Computed values

With BLYP, we obtain for tetragonal Pd3 V2 in I4/mmm (remark: doubtful: it includes the strain energy of another functional's geometry) a formation energy of -0.2 eV/atom. Calculations on orthorhombic Co1 Ru5 in Pmmm with DFT-PBEsol yield a density of 12.14 g/cm³, a mean distance to the nearest neighbour of 2.572 Å, a lattice constant a of 2.642 Å, a lattice constant b of 3.711 Å, a lattice constant c of 7.869 Å and a mean distance from the Ru site to its 8 nearest neighbours of 2.623 Å. With RS-DDH, we obtain for tetragonal Br2 Cl4 Rb2 Te1 in I4/mmm (+0.8% [110] uniaxial strain) a calculated band gap of 3.9 eV. Calculations on triclinic Cd1 Hg1 Mg4 Se6 in P1 with GW (G0W0 from r2SCAN) yield a calculated smallest direct gap of 2.883 eV. Calculations on monoclinic Al2 La8 S3 Sb2 Se1 in C2/m with PET-OMat-S (machine-learned potential) yield a formation energy of -1.4 eV/atom. Calculations on B20 CoGe in P213 with DFT-PBEsol yield a volume of 12 Å³/atom. With SOGGA, we obtain for hexagonal NiSe in P63/mmc an elastic constant C13 of 105.4 GPa, an elastic constant C33 of 211.6 GPa, an elastic constant C44 of 27.34 GPa, a Poisson's ratio (Hill average) of 0.392, a longitudinal speed of sound in a polycrystal of 4.905 km/s and a transverse speed of sound in a polycrystal of 2.064 km/s. With DFT-PBEsol, we obtain for trigonal F6 Ge1 Li1 Rb1 in P312 (remark: without LO-TO splitting) a highest zone-center phonon of 584 cm-1. Experiment gives O4 Sb1 Ta1 (Pnna) a volume of 13.37 Å³/atom (diffraction). With DFT-PBEsol, we obtain for orthorhombic O4 Sb1 Ta1 in Cmc21 a volume of 14 Å³/atom. Calculations on monoclinic Ag2 Ge1 Mg1 Te4 in C2 with DFT-PBEsol yield an energy relative to the I-42m order of -5.765 meV/atom. With r2SCAN+SOC, we obtain for tetragonal Cu1 Pd1 Sn4 in P4/mmm (-0.75% [001] uniaxial strain) a volume of 22 Å³/atom. With TPSS, we obtain for Cs2RbKCd4P4 in C2/m (+2% biaxial strain in the (010) plane) a calculated band gap of 0.2 eV.